{"formula": "KMgPCl₆", "sg": "P312, trigonal", "case": "+2.4% biaxial strain in the (10-10) plane", "xc": "r²SCAN", "volume [Å³/atom]": 28}
{"formula": "Ba₂SrNb₂O₈", "sg": "R3̄m, rhombohedral", "xc": "r²SCAN", "volume [Å³/atom]": 17}
{"formula": "NaScS₂", "sg": "P3̄m1, trigonal", "xc": "GGA-PBEsol", "volume [Å³/atom]": 20}
{"formula": "BaTeI", "sg": "Immm", "xc": "PBEsol+D3(BJ)", "volume [Å³/atom]": 39}
{"formula": "K₄ZnBiSb", "sg": "R3m, rhombohedral", "xc": "r²SCAN", "volume [Å³/atom]": 44}
{"formula": "Sn₂SSeTe₂", "sg": "Pm, monoclinic", "xc": "BEEF-vdW", "volume [Å³/atom]": 31}
{"formula": "NaAlSnO₄", "sg": "I4̄, tetragonal", "xc": "GGA-PBEsol", "volume [Å³/atom]": 16}
{"formula": "PtPd₂Au", "sg": "P4/mmm, tetragonal", "xc": "EAM (force field)", "volume [Å³/atom]": 15}
{"formula": "BaMnAs", "sg": "P4/nmm, tetragonal", "xc": "rVV10", "volume [Å³/atom]": 27}
{"formula": "Cs₂HgClBr₃", "sg": "Immm, orthorhombic", "case": "+1% biaxial strain in the (100) plane", "xc": "DFT-LDA", "volume [Å³/atom]": 36}
{"formula": "GaAl₂N₃", "sg": "Immm, orthorhombic", "case": "-1.5% biaxial strain in the (010) plane", "xc": "GGA-PBEsol", "volume [Å³/atom]": 9}
{"formula": "InCuSn", "sg": "F4̄3m, cubic", "xc": "HSEsol", "volume [Å³/atom]": 21}
{"formula": "Bi₃SbO₂S₄", "sg": "Cm, monoclinic", "xc": "BEEF-vdW", "volume [Å³/atom]": 24}
{"formula": "CdMoF₆", "sg": "R3̄, rhombohedral", "xc": "SevenNet-0 (machine-learned potential)", "volume [Å³/atom]": 17}
{"formula": "CuCdGaS₃", "sg": "Cm, monoclinic", "xc": "SOGGA", "volume [Å³/atom]": 20}
{"formula": "HfSi₃CGe₃", "sg": "R3m, rhombohedral", "xc": "HSE", "volume [Å³/atom]": 20}
{"formula": "Ni3PdO4", "sg": "Fmmm", "xc": "r²SCAN", "volume [Å³/atom]": 10}
{"formula": "CSe₂", "sg": "Pa3̄, cubic", "xc": "HSE06+D3", "volume [Å³/atom]": 35}
{"formula": "IrIn₆", "sg": "P4/mmm, tetragonal", "case": "at 2 GPa", "xc": "GGA-PBEsol", "volume [Å³/atom]": 23}
{"formula": "Zr₂CoNi", "sg": "P2₁/m, monoclinic", "case": "-0.5% biaxial strain in the (001) plane", "xc": "r²SCAN", "volume [Å³/atom]": 16}
{"formula": "LuZrRu₂", "sg": "Fm3̄m, cubic", "xc": "PET-OMAD-S (machine-learned potential)", "volume [Å³/atom]": 17}
{"formula": "YMoN₃", "sg": "Pmc2₁, orthorhombic", "xc": "HSE", "volume [Å³/atom]": 13}
{"formula": "Cs₂Sn₂O₃", "sg": "R3̄m, rhombohedral", "xc": "r2SCAN+rVV10", "volume [Å³/atom]": 25, "measured": "Cs2Sn2O3 (Pnma): volume = 26.63 Å³/atom (diffraction)"}
{"formula": "Pb₂CdSSe₂", "sg": "Imm2, orthorhombic", "xc": "PET-MAD-S 1.6 (machine-learned potential)", "volume [Å³/atom]": 26}